First-principles data

hexagonal Ba3SnO (P6_3/mmc)
functional: HSEsol
computed band gap: 0.42 eV

Zr3TiNb4O12N4 (P1)
functional: HSE06
computed band gap: 3.13 eV

rhombohedral YZnPO (R-3m)
functional: HSE06
computed band gap: 2.02 eV

BeO (P63mc)
functional: r²SCAN
computed band gap: 8.53 eV
expt.: BeO (wurtzite, P63mc): band gap = 10.6 eV

rhombohedral V4Mn3Al (R3m)
functional: r²SCAN
computed band gap: 0.00 eV

orthorhombic LuScAl2O6 (Pmc2_1)
functional: r²SCAN
computed band gap: 5.00 eV

monoclinic CsKLiBiO3 (P2_1/m)
functional: r²SCAN
computed band gap: 3.28 eV

tetragonal Al2PN (I-42d)
functional: DD-r2SCANH
computed band gap: 2.62 eV

orthorhombic YAl2N3 (Cmc2_1)
functional: HSE06
computed band gap: 3.38 eV

tetragonal Cs3AgMgSe2I2 (I-4m2)
functional: r²SCAN
computed band gap: 2.38 eV

Ag4MgBeSi2Se8 (P-4)
functional: HSE06
computed band gap: 2.26 eV

orthorhombic Sr3Pd2O5 (Immm)
functional: r2SCAN+rVV10
computed band gap: 0.00 eV